Within HSE06, cubic ScZrRh2(110) (Fm-3m) (9.1 Å thick film) is found to have a work function φ of 4.11 eV. Within r²SCAN+SOC, orthorhombic Cu2GeS3 (Imm2) is found to have a theoretical band gap of 0.00 eV. Experiment gives Cu2GeS3 (Cc) a band gap of 1.59 eV (exciton photoluminescence). Within PBEsol, monoclinic IrPtGe2 (P21/m) is found to have a mean atomic volume of 15.8 Å³ per atom. Within vdW-DF2, monoclinic CsCuCdSeS (C2/m) is found to have a mean atomic volume of 31.9 Å³ per atom. Within LDA, monoclinic Pb2O3 (P21/c) is found to have a theoretical E_g (direct) of 1.138 eV. Within OFR2, a neutral helium interstitial defect (He_{i}) in trigonal Y2HfP3 (P-3m1) (supercell of 24 atoms) is found to have a DOS near E_F (about ±0.4 eV) of 0.247 states/eV per atom. A neutral vacant germanium site (Va_{Ge}) (next to 2 Si and 2 Sn) in orthorhombic SnSi3CGe3 (Pmm2) (supercell of 32 atoms) was studied in HISS, where its DOS near E_F (about ±0.4 eV) equals 0.123 states/eV per atom. Within WC, a substitutional selenium impurity at the sulfur site (Se_{S}) in hexagonal Sc2S (P63mc) (substitution level 1/8) (remark: doubtful: it includes the strain energy of another functional's geometry) is found to have a substitution energy of 1.13 eV. Within HSE06, rhombohedral ZrNb2N3 (R32) is found to have a DOS near E_F (about ±0.4 eV) of 0.270 states/eV per atom. Within r²SCAN+rVV10, tetragonal Fe5Ir(101) (P4/mmm) (10.7 Å thick film) is found to have a net spin moment of 2.57 Bohr magnetons per atom. Within HISS, Sr3BeN2O (P4/mmm) is found to have a CBM effective mass of 0.34 m_0. tetragonal LaIrRhSnP(100) (P4/nmm) (6.2 Å thick film) was studied in HSE06, where its theoretical band gap equals 0.00 eV. A sheet of Sn2O3 (R-3) (1 layer) was studied in LDA, where its ionization energy equals 5.66 eV. Within PET-OMAD-S (machine-learned potential), tetragonal PtAu2Zn (P4mm) is found to have a bulk modulus K of 169 GPa. Within PBEsol+D3, a substitutional calcium impurity at the strontium site (Ca_{Sr}) (14-fold site) in tetragonal Sr5Bi2O2 (P4/mmm) (substitution level 1/20) is found to have a substitution energy of -0.17 eV. tetragonal YGeS(100) (I4/mmm) (5.6 Å thick film) was studied in rev-vdW-DF2, where its work function φ equals 4.35 eV. A sheet of 14H-PbI2 (P3m1) (1 layer) was studied in r²SCAN+rVV10, where its ionization energy equals 6.62 eV. Within LDA, trigonal RbCrVCl6(11-20) (P312) (12.4 Å thick film) is found to have an ionization energy of 4.91 eV. Within HSE06, monoclinic CrMo2C2 (C2/m) is found to have a net spin moment of 0.43 Bohr magnetons per atom. Within HSE06, tetragonal CsCl2(100) (I4/mmm) (9.4 Å thick film) is found to have an ionization energy of 6.52 eV. Rh substituting for Au in Nb3Au (Pm-3n) (1 in 8) was studied in HSE06, where its DOS near E_F (about ±0.4 eV) equals 0.934 states/eV per atom. Within WC, a substitutional strontium impurity at the barium site (Sr_{Ba}) in hexagonal BaPt2In (P63/mmc) (substitution level 1/8) (remark: doubtful: it includes the strain energy of another functional's geometry) is found to have a substitution energy of 0.04 eV. The (100) surface of HfAu4Ga (Cmmm) (9.8 Å film) was studied in HSE12s, where its theoretical band gap equals 0.00 eV. Within PBEsol, tetragonal TiFe2Al (P4/mmm) is found to have a DOS near E_F (about ±0.4 eV) of 0.970 states/eV per atom, a spin polarization near the Fermi level of -37.68 % and a maximum site-projected spin moment of 0.440 Bohr magnetons. Within HSE06, Br substituting for F in RbCuFCl2 (I4/mcm) (1 in 6) is found to have a DOS near E_F (about ±0.4 eV) of 0.128 states/eV per atom. Within r2SCAN, orthorhombic CaCu2GaGe (Imm2) is found to have a unit cell dimension a of 4.040 Å, a unit cell dimension b of 4.118 Å and a unit-cell edge length c of 10.44 Å. Within rVV10, a neutral vacant scandium site (Va_{Sc}) (site 1 of 2) in rhombohedral Sc2GeSe4 (R3m) (supercell of 28 atoms) is found to have a DOS near E_F (about ±0.4 eV) of 0.309 states/eV per atom. A substitutional iron impurity at the silicon site (Fe_{Si}) in chalcopyrite MgSiP2 (I-42d) (substitution level 1/10) was studied in PBEsol, where its theoretical largest gap near E_F equals 0.288 eV and its theoretical HOMO-LUMO gap equals 0.288 eV. In experiments on undoped MgSiP2 (chalcopyrite, I-42d), the band gap is 2.34 eV (UV-vis-NIR transmittance). Within evGW0@r²SCAN, the neutral oxygen self-interstitial (O_{i}) in trigonal Ba3OS2 (P-3m1) (supercell of 24 atoms) is found to have a theoretical largest gap near E_F of 3.305 eV and a theoretical HOMO-LUMO gap of 3.305 eV. S substituting for O in Li3SrNb4O12 (Im-3) (1 in 24) was studied in LDA (remark: doubtful: it includes the strain energy of another functional's geometry), where its substitution energy equals 4.54 eV. cubic Cr(311) (Im-3m) (6.4 Å thick film) was studied in r2SCAN, where its work function φ equals 4.22 eV. Measurements on Cr (Im-3m) find a work function of 4.51 eV. cubic YFeF6 (Fm-3m) was studied in LDA+U, where its net spin moment equals 0.62 Bohr magnetons per atom.